Simulation summary

In experiments on WMoS2Se2 (alloy, P63/mmc), the optical gap is 1.74 eV (nanostructure, UV-Vis absorbance). Fe substituting for Mo in WMoS2Se2 (P-6m2) (1 in 4) was studied in HSEsol (remark: doubtful: the moment doesn't fit the electron count, so bands are partly filled on this k-mesh), where its computed largest spacing between adjacent energy levels near the Fermi level equals 0.423 eV, its computed occupied-unoccupied gap equals 0.000 eV, its total spin moment ms of the cell equals 2.5 Bohr magnetons and its largest local magnetic moment (spin contribution) equals 3.093 Bohr magnetons.
Within r2SCAN meta-GGA, a neutral Se-on-Ag antisite (SeAg) in chalcopyrite AgInSe2 (periodic cell with 32 atoms) is found to have a total spin moment ms of the cell of 1 Bohr magnetons and a largest local magnetic moment (spin contribution) of 0.362 Bohr magnetons.
Within GGA-PBE, a (100) film of RhCo (about 8 Å thick ({0001} on the underlying hexagonal axes), with Ni for the outermost Co) is found to have a total magnetic moment per atom of 1.0 μB/atom.
Within HSE06@PBE, a (10-10)-oriented wurtzite SiC surface (d_slab = 5.3 Å, hydrogen termination) is found to have an ionization potential (IP) of 5.7 eV.
When SiO2 (phase not stated) is measured, the mean surface energy is 0.287 J/m² (surface free energy in vacuo). Within r2SCAN meta-GGA, a (110)-oriented SiO2 surface (C222_1) (slab thickness = 12.9 Å) (remark: doubtful: it includes the strain energy of another functional's geometry) is found to have a surface energy σ of 1.9 J/m².
Within r2SCAN meta-GGA, a (110)-oriented CsCl-type LiHg surface (slab thickness = 9.2 Å) is found to have a mean density of states in a window of roughly ±0.2 eV centred on EF of 0.354 states/eV per atom.
A sheet of In2SeS (P-3m1) (3 layers) was studied in PBE+D3, where its cleavage energy Ecl equals 0.3 J/m².
Within WC, Al3SbAs2 (P3m1) is found to have a computed direct band gap of 0.503 eV.
Within GGA-PBE, SnPbC2Si12 (R3m) is found to have a ΔHf of 0.3 eV per atom.
Within PBE+D3(BJ), NbW2MoSe8 (Pmm2) is found to have a cell parameter a of 3.318 angstrom, a length of lattice vector b of 12.63 angstrom and a lattice parameter c of 5.748 angstrom.
Within GGA-PBEsol, Te substituting for Sb (next to 3 Al and 1 In) in In4AlP3Sb2 (Cm) (1 in 6) is found to have a substitutional energy of 0.2 eV.
the Pt-Ni-Cu-Al compound PtNi2Cu2Al5 (P3m1) was studied in SevenNet-l3i5 (machine-learned potential), where its ΔHf equals -0.5 eV per atom.
Within GGA-PBE, Ag at a substitutional site (AgOs) in hcp Os (1 out of 36) is found to have a cell parameter a of 2.755 angstrom, a lattice parameter c of 4.363 angstrom, an average distance from the dopant site to its 12 nearest neighbors of 2.775 angstrom and a volume change per atom of 0.459 %.
A F-on-O substitution (FO) (next to 2 Ti) in barium lead titanium oxide (BaPbTi2O6) (I4mm) (1 out of 24) was studied in GGA-PBEsol, where its cell parameter a equals 5.596 angstrom, its lattice parameter c equals 7.912 angstrom, its average distance from the dopant site to its 2 nearest neighbors equals 2.102 angstrom and its volume change per atom equals -1.719 %.
Experiment gives bulk MgTa2O6 (P42/mnm) a band gap of 4.28 eV (absorption edge in optical transmission). Within HSE06@PBE, the (001) surface plane of magnesium tantalum oxide (MgTa2O6) (P4_2/mnm) (slab thickness = 18.4 Å) is found to have a computed direct band gap of 4.709 eV.
Within r2SCAN+rVV10, a P-on-Te substitution (PTe) (site 2 of 5) in Mo4Se3Te5 (Pm) (doped with 20% phosphorus) is found to have a mean density of states in a window of roughly ±0.4 eV centred on EF of 0.323 states/eV per atom.
Within revPBE, the (11-20) surface plane of indium vanadium carbide (InVC2) (R3m) (slab thickness = 5.1 Å) is found to have a computed band gap of 0.0 eV.
A B-on-C substitution (BC) in Mo2GaC MAX phase (P6_3/mmc) (12.5% B-doped, at a (0001) biaxial strain of -0.75% (ordered structure's axes)) was studied in GGA-PBEsol, where its mean density of states in a window of roughly ±0.4 eV centred on EF equals 0.564 states/eV per atom.
Within PET-MAD-S 1.6+D3(BJ) (machine-learned potential), indium gallium nitride (In5GaN6) (P31m) is found to have a ΔHf of -0.2 eV per atom.
GaAlNP (P3m1) was studied in DFT-LDA, where its lowest zone-center optical phonon frequency (negative if imaginary) equals 63.73 1/cm.
The (11-20) surface plane of lanthanum yttrium oxide (LaYO3) (P-3m1) (slab thickness = 7.5 Å) was studied in PBE+rVV10L, where its ionization potential (IP) equals 4.2 eV.
Experimentally, HfS3 (P21/m) has an optical gap of 2.8 eV (ZrSe3 type, optical absorption). hafnium sulfide (HfS3) (P2_1/m) was studied in LAK, where its computed band gap equals 1.7 eV.
Within HSE06@PBE, the (0001) surface plane of gallium aluminum oxide (GaAlO3) (R-3) (slab thickness = 4.5 Å) is found to have an ionization potential (IP) of 7.2 eV.
Within r2SCAN meta-GGA, the (0001) surface of C40 NbSi2 (P6422) (6.6 Å film) is found to have a surface energy σ of 2.4 J/m².
Within r2SCAN meta-GGA, the (11-20) surface plane of zirconium titanium nitride (ZrTiN2) (P-6m2) (slab thickness = 7.6 Å) is found to have a mean density of states in a window of roughly ±0.2 eV centred on EF of 0.447 states/eV per atom.
The (0001) surface plane of silver copper oxide (AgCu3O2) (R-3m) (slab thickness = 9.2 Å) was studied in PBEsol+U+D3, where its ionization potential (IP) equals 5.5 eV.
Ge4SSeTe2 (Cm) was studied in GGA-PBE, where its computed direct band gap equals 0.500 eV.
A neutral missing Ba atom (VBa) in barium sodium osmium oxide (Ba2NaOsO6) (Fm-3m) (30-atom host supercell, chemical potentials taken from the elemental phases) was studied in GGA-PBE (remark: doubtful), where its E_f equals 5.7 eV.
Within DFT-LDA, an atomically thin sheet of indium telluride (InTe) (R3m) (3-layer slab) is found to have a me* of 0.10 m₀.
A neutral missing Al atom (VAl) (site 1 of 3) in indium gallium aluminum nitride (InGa2Al3N6) (Cm) (36-atom host supercell, chemical potentials taken from the elemental phases) was studied in GGA-PBEsol, where its E_f equals 9.5 eV.
Within GGA-PBE, tungsten titanium carbide (WTi3C4) (R-3m) is found to have a mean density of states in a window of roughly ±0.4 eV centred on EF of 0.282 states/eV per atom.
Within DFT-LDA, S substituting for I (6-fold site) in KYF2I2 (R3m) (1 in 8) (remark: doubtful) is found to have a total spin moment ms of the cell of 0.000 Bohr magnetons and a largest local magnetic moment (spin contribution) of 0.000 Bohr magnetons.